crystal  symmetry  case  method  remark  result  experiment
KBaSiP2  Fmmm  -  PBE  -  density 2.99 g/cm³; energy above competing phases 197 meV/atom; cohesive energy 3.38 eV/atom; states at Fermi level 0.13 per eV per atom  -
BiCuTe2  R-3m  -  HSE06  -  formation energy -0.12 eV per atom  BiCuTe2 (phase not stated): formation enthalpy -61.3 kJ/mol, or -0.159 eV/atom (298 K, EMF)
BeP2N4  Fd-3m  temperature: 300, bands: hse06, carriers: electrons, doping: 19  phonons at Γ and the response to a field (r2SCAN)  -  static permittivity, as AMSET was given it 10.5; polar phonon's effective energy 122 meV  -
SrCaHg2  Fm-3m  -  r²SCAN  -  least plasma energy over polarisations 5.70 eV; share of sunlight that a flat surface absorbs 27 %; plasmonic quality −ε1/ε2 at 555 nm 1.60; reflectance at 555 nm 74 %; transmittance of daylight through a film 10 nm thick 50 %; contrast of the reflectance between polarisations at 555 nm 0 points  -
LuBeF5  C2/c  -  r²SCAN  -  magnetic moment 0.00 μB per atom  -
ThNbN3  R3m  -  r²SCAN  -  volume 13.8 Å³ per atom  -
NaBP2O7  Cmce  -  r2SCAN+rVV10  -  density 2.23 g/cm³; cohesive energy 5.57 eV/atom  -
ThHfN2Te  I4mm  -  HSE06  -  volume 19.5 Å³ per atom  -
RbZn2AsTe  Pnma  -  HSE06  -  calculated band gap 1.44 eV  -
LaRu2P2  I4/mmm  -  isotropic Eliashberg theory in PBEsol  -  superconducting temperature by isotropic Eliashberg theory 2.9 K  superconducting temperature 4.1 K (by magnetisation measurements, on single crystals)
K4TiSe4  Pnma  -  r2SCAN+rVV10 with independent particles and HSE06's gap, at 589 nm  -  birefringence at 589 nm, if that lies below the direct gap 0.024; refractive index at 589 nm, if that lies below the direct gap 2.18  -
Na2BaUOS4  P4/m  -  r²SCAN  -  volume 23.4 Å³ per atom  -
KMgScTe3  Cmcm  -  r2SCAN, of the electrons alone, at long wavelengths  -  refractive index 2.529; birefringence 0.500  -
NaZnNi2O4  C2/m  compare: mixture  LDA against the same mixture  -  energy in LDA above the mixture of its competing phases 40 meV per atom  -
BiSCl  P3m1  -  r2SCAN+rVV10  -  formation energy -0.78 eV per atom  BiSCl (Pnma): formation enthalpy -0.7169 eV/atom (powder, 298 K, decomposition pressure measurements)
ZrNi2Ga5  I4/mmm  -  r²SCAN  -  resistivity at 300 K of a square wire 8 nm wide in r2SCAN 33.1 μΩ cm  -
LiRuPtGe  Pnma  -  PBEsol  -  magnetic moment 0.00 μB per atom  -
Pt2Cu7Al7  C2/m  -  r²SCAN  -  magnetic moment 0.00 μB per atom  -
ZnSiSbAs  Cc  -  r²SCAN  -  electron effective mass 0.23 electron masses  -
CaThBe2Si2  P-3m1  -  phonons alone in r2SCAN, at 300 K  -  mean free path of electrons at 300 K in r2SCAN 13.6 nm  -
Ba3ZrTi2O9  Cm  -  r²SCAN  -  magnetic moment 0.00 μB per atom  -
BiSbIBr  C2/m  -  r2SCAN+rVV10  -  hole mass in the heaviest direction 3.92 mₑ; holes' distance to the next band at their edge 0.72 eV; electrons' least distance to the next band, among the states near their edge 0.32 eV; holes' least distance to the next band, among the states near their edge 0.53 eV; mean mass of the heavier carrier 0.69 mₑ  -
Sc2Hf3Ti7N12  P-3m1  -  r2SCAN, for the best-conducting or the mean polarisation  above a zero of ε1 at 2.64 eV that is too damped to count  energy of the lowest plasmon for the best-conducting or the mean polarisation 15.47 eV  -
Sr2H2IBr  P4/nmm  -  r2SCAN+rVV10  -  calculated least direct gap 3.70 eV  -
MgPtGa  F-43m  -  PBEsol  -  density 8.70 g/cm³; states at Fermi level 0.44 per eV per atom  -
SrRh2Ge2  I4/mmm  -  phonons alone in PBEsol, at 300 K  -  mean free path of electrons at 300 K 14.3 nm  -
SrCu4As2  R-3m  -  r²SCAN  -  volume 16.8 Å³ per atom  volume 17.08 Å³/atom (diffraction)
In(NH3)(NH2)F2  Cm  -  HSE06+D3  -  formation energy -1.03 eV per atom  -
Ca3N5  I4/mmm  -  r²SCAN  -  density 2.91 g/cm³; cohesive energy 4.35 eV/atom  -
GeTaS2  P63/mmc  -  optB86b-vdW  -  formation energy -0.79 eV per atom  -
TlCrSn2Se6  C2/m  -  r2SCAN+rVV10  -  hole mass in the heaviest direction 1.38 mₑ; density-of-states mass of the holes 0.62 mₑ; holes' distance to the next band at their edge 0.50 eV; holes' least distance to the next band, among the states near their edge 0.40 eV  -
RbHSe  P21/m  -  r²SCAN  -  calculated band gap 3.16 eV  -